Calculated properties

According to HSE06, Ge2Si3 [Cm] (at 2 GPa) has a calculated minimum direct energy gap of 1.490 eV.
At the PBE level, epsilon-FeSi-type nickel monosilicide shows a cell parameter a of 4.518 Å, a mass per unit volume of 6.249 g/cm³, an avg. NN distance rNN of 2.365 Å, a minimum distance from Si to its nearest neighbors of 2.365 Å and a maximum first-shell bond length around silicon of 2.450 Å. In the lab, NiSi (orthorhombic, Pnma) shows a density of 5.92 g/cm³ (theoretical density).
At the SCAN level, pyrite-type palladium disulfide (remark: doubtful: it includes the strain energy of another functional's geometry) shows a formation energy per atom of -0.29 eV/atom. As measured, PdS2 (Pbca) has a formation enthalpy of -0.28 eV/atom (298 K, thermochemical tables).
According to PBE, ordered Sn₀.₅Ge₀.₅ [#8] has a minimum distance from Ge to its nearest neighbors of 2.688 Å and a maximum first-shell bond length around germanium of 3.342 Å.
At the PET-OMat-S (machine-learned potential) level, W2MoO9 [Cmmm] (+1.5% uniaxial strain along [010], other dimensions held) shows an E_strain of 3.614 meV per atom and a longitudinal stress in uniaxial tension (+) or compression (−) of 4.985 GPa.
At the PBEsol level, ordered Si₀.₅Ge₀.₅ [#187] shows an atomic volume of 21.2 Å^3/atom.
At the PBEsol level, Ru₂TaTi [#123] (at 8 GPa) shows a softest optical mode frequency at q = 0 (negative if unstable) of 138.4 cm^-1.
According to RPBE, L12 MnZn₃ [#221] (↑↓↑↓ spin stacking of (111) planes) (remark: doubtful: it includes the strain energy of another functional's geometry) has an energy relative to the FM-initialized state of 201.3 meV per Mn atom.
At the HSE06@PBE level, HfPbSi2N4O2 [P1] shows a calculated energy gap of 2.64 eV.
At the PBE level, CaF2-type nickel disilicide (-0.75% axial strain in the [110] direction) shows a softest optical mode frequency at q = 0 (negative if unstable) of 295.2 cm^-1.
According to r²SCAN, HfNbO₆Pb₂ [#225] has a near-Fermi-level density of states (DOS, window half-width ≈ 0.4 eV) of 0.390 states/eV per atom.
According to SevenNet-0 (machine-learned potential), MnTi₃ [#221] (remark: doubtful: the cell is unstable against strain in DFT) has a second-order elastic constant C11 of 84.30 GPa, a second-order elastic constant C12 of 87.85 GPa and a second-order elastic constant C44 of 30.87 GPa.
At the PBE level, GaIMnTe₂ [#10] (remark: doubtful: it includes the strain energy of another functional's geometry) shows a formation energy per atom of -0.11 eV/atom.
At the PET-OMAD-S (machine-learned potential) level, ordered InP₀.₇₅As₀.₂₅ [#8] (-0.5% equibiaxial strain in (010)) shows an atomic volume of 25.9 Å^3/atom.
According to LDA, elemental tin [#139] (remark: doubtful) has a second-order elastic constant C44 of 19.79 GPa, a polycrystalline Poisson's ratio ν (Hill average) of 0.310, an estimated Vickers hardness (empirical correlation) of 2.782 GPa, a polycrystalline longitudinal elastic wave velocity vl of 3.471 km/s, a vt (polycrystal) of 1.822 km/s and an elastic Debye temperature θD of 184.6 K. When Sn (I41/amd) is measured, the Poisson's ratio is 0.36, the longitudinal speed of sound is 3.32 km/s (298 K) and the transverse speed of sound is 1.7 km/s. When Sn (metallic, I41/amd) is measured, the Debye temperature is 200 K. When Sn (phase not stated) is measured, the microindentation hardness is 7.1 kgf/mm², or 0.0696 GPa (projected-area hardness from both Knoop diagonals, 0.98 N load, high-purity metal, Knoop indenter).
According to PBE, LiCu3Ru2S6 [C2/m] has a formation energy per atom of -0.29 eV/atom.